Q: What does PBEsol give for TaP (I41md) (pressure: 2 GPa)?
A: The bulk modulus K is 228 GPa.
In experiments on TaP (I41md) at ambient pressure, the bulk modulus is 225 GPa (synchrotron XRD in a diamond anvil cell).

Q: What does MEAM (force field) give for AlN (pressure: 4 GPa) (remark: without LO-TO splitting)?
A: The highest phonon wavenumber at q = 0 (without LO–TO splitting) is 830 cm^-1.
In experiments on AlN (F-43m), the highest zone-centre phonon is 646 cm⁻¹ (film, infrared spectroscopic ellipsometry).

Task: estimate the PBE result for L12 AuAg3.
Answer: formation energy from the elements -0.04 eV per atom

Q: What does PBE give for NaCl?
A: The cell volume per atom is 23.2 Å3/atom.
When it is measured, the volume is 21.99 Å³/atom (293 K, diffraction).